Calculated properties

TlVO3 (thallium metavanadate) (No. 57) by r2SCAN => average volume per atom 16.7 Å^3/atom
SrAgAs (No. 194), +2.4% uniaxial strain along [1-100] by PBE => average volume per atom 26.1 Å^3/atom; vs lab value: unstrained SrAgAs (P63/mmc): volume 24.55 Å³/atom (diffraction)
InAlNSb (No. 160), +2% biaxial strain in the (0001) plane by MACE-MPA-0 (machine-learned potential) => average volume per atom 22.5 Å^3/atom
AlSc2Ga3N6 (No. 156) by MACE-MPA-0 (machine-learned potential) => average volume per atom 10.1 Å^3/atom